DFT results

At the LDA level, SrMgSb (I4/mmm, No. 139) shows a calculated band gap of 0.00 eV. According to PET-MAD-S 1.6 (machine-learned potential), ordered PbSe0.5S0.25Te0.25 (Cm, No. 8) (+1% uniaxial strain along [001]) has a lowest zone-center optical phonon frequency (negative if imaginary) of 23.18 cm⁻¹. According to r²SCAN, CaMgZn2In (I-4m2, No. 119) has a calculated band gap of 0.00 eV. At the r²SCAN level, ordered Rb0.5Na0.5CaAs0.5Sb0.5 (P4mm, No. 99) shows a lowest zone-center optical phonon frequency (negative if imaginary) of -31.49 cm⁻¹, a one-third of the trace of the high-frequency dielectric tensor of 5.937 and an orientationally averaged refractive index in the long-wavelength limit of 2.437. At the GGA-PBEsol level, Pd5Au (P4/mmm, No. 123) (remark: without LO-TO splitting) shows a highest-frequency Γ mode without LO–TO splitting of 222 cm⁻¹. At the GGA-PBEsol level, BeCd3Te3S (Cm, No. 8) (on the lattice of BeZn3Te3S) shows a calculated band gap of 1.30 eV. According to HSE, YPdCd4 (F-43m, No. 216) has a heat of formation of -0.26 eV/atom. At the SevenNet-l3i5 (machine-learned potential) level, Pb2ScNbO6 (R-3) shows a heat of formation of -2.25 eV/atom. At the LDA level, La2ZnAl3 (R-3m, No. 166) (remark: doubtful: it includes the strain energy of another functional's geometry) shows a heat of formation of -0.46 eV/atom. According to GGA-PBEsol, Zr2RuPd (Fm-3m, No. 225) has a lowest zone-center optical phonon frequency (negative if imaginary) of 108.5 cm⁻¹. According to rVV10, Ti2PdTe3Se3 (R3, No. 146) (remark: without LO-TO splitting) has a highest-frequency Γ mode without LO–TO splitting of 263 cm⁻¹. At the PET-MAD-S 1.6 (machine-learned potential) level, ZrRu2Si (Fm-3m) shows a κl,avg (300 K) of 20.34 W m-1 K-1 and an isotopically pure lattice thermal conductivity κ_pure at 300 K, averaged over x, y and z of 22.88 W m-1 K-1. At the PET-OMat-S (machine-learned potential) level, CaPb2SnTe4 (P2/m, No. 10) (+1.2% uniaxial strain along [001]) shows a volume of 34.4 Å³ per atom. According to PET-OMat-S (machine-learned potential), Hf2RuCu (P4/mmm) has a C44 of 63.36 GPa, a ν_VRH of 0.324, a vL (polycrystal) of 4.313 km/s, a polycrystalline transverse sound velocity of 2.202 km/s and a θD from elastic constants of 285.6 K. According to SevenNet-0 (machine-learned potential), IrNiSn4 (P4/mmm, No. 123) has a lowest zone-center optical phonon frequency (negative if imaginary) of 56.19 cm⁻¹. At the r²SCAN level, BiGaO3 (Pcca) (-1.2% uniaxial strain along [001]) shows a strain energy of 0.441 meV atom⁻¹ and a uniaxial tensile stress (negative in compression) of -0.848 GPa. At the MACE-MPA-0 (machine-learned potential) level, TaAgNiCu (I-4m2, No. 119) shows a volume of 14.5 Å³ per atom. At the GGA-PBEsol level, Mg4PtPdGe2 (P-6m2, No. 187) (remark: without LO-TO splitting) shows a highest-frequency Γ mode without LO–TO splitting of 323 cm⁻¹. According to HSE, Si4C3Ge (Pmm2, No. 25) (at 6 GPa) (remark: doubtful: the cell isn't fully relaxed) has a calculated band gap of 0.00 eV. At the WC level, WCdInF6 (P312, No. 149) (remark: doubtful: the cells may be in different spin or electronic states, so their differences needn't come from the stated change) shows a heat of formation of -1.89 eV/atom. According to HSE, ZrPtGe (P63mc) has an electronic density of states near the Fermi level (within about 0.2 eV) of 0.208 states/eV per atom, a Hill-averaged shear modulus GH of 72.34 GPa, an aggregate Young's modulus Y (VRH) of 188.0 GPa, a C11 of 278.6 GPa, a C12 of 151.7 GPa and a C13 of 90.62 GPa. According to GGA-PBEsol, B2NP (Pmn21) has a Hill-averaged shear modulus GH of 204.7 GPa, an aggregate Young's modulus Y (VRH) of 472.7 GPa, a ν_VRH of 0.154, an empirical Vickers hardness estimate of 30.91 GPa and a vL (polycrystal) of 12.45 km/s. According to r²SCAN, SrClBr (P21/m, No. 11) has a cell parameter a of 5.826 Å, a b lattice parameter of 4.659 Å, a c lattice constant of 7.597 Å, a calculated density of 3.419 g/cm3, an average nearest-neighbor distance of 2.984 Å and an average bond length from Sr to its 7 closest atoms of 3.060 Å. Experimentally, unstrained AuSn4 (Aea2) has a volume of 24.84 Å³/atom (diffraction). At the HSE03+SOC level, η-AuSn4 (Ccce, No. 68) (+0.8% biaxial strain in the (001) plane) shows a volume of 25.6 Å³ per atom.